{"formula": "B1 RbCl", "xc": "DFT-PBE", "v_L (polycrystal) [km/s]": 3.024, "transverse wave speed c_T in a polycrystalline solid [km/s]": 1.694, "elastic Debye temperature θ_D [K]": 167.6, "expt.": "longitudinal speed of sound 3.08 km/s (298 K), transverse speed of sound 1.658 km/s (isotropic speed), Debye temperature 162 K (from elastic constants)"}